## SiO2 (Pccn), +1.6% biaxial strain in the (100) plane
non-SCC DFTB (tight binding) results
volume per atom: 13.2 Å3/atom
lab value: unstrained SiO2 (P3121): volume 12.62 Å³/atom (diffraction)

## B27 titanium monosilicide, uniaxial strain ∥ [001]: +3%, transverse dimensions constant
DFT-PBEsol results
mean density of states in a window of roughly ±0.2 eV centred on E_F: 0.351 states/eV per atom

## Al2PAs (No. 156)
DFT-PBEsol results
volume per atom: 21.6 Å3/atom

## Li3Ag (Fm-3m), +0.8% biaxial strain in the (001) plane
BLYP results
volume per atom: 16.9 Å3/atom

## Sn3S5Se (No. 156)
r²SCAN+rVV10 results
orientationally averaged effective hole mass (harmonic average): 0.557 m_0

## HgZnS2 (No. 3)
DFT-PBE results
calculated band-gap energy: 0.45 eV

## WTaSe2Te2 (P3m1)
optB88-vdW results
mean density of states in a window of roughly ±0.2 eV centred on E_F: 0.507 states/eV per atom

## Nb4AlSiC2 (No. 6), pressurized to 20 GPa
CHGNet 0.3.0 (machine-learned potential) results
volume per atom: 13.0 Å3/atom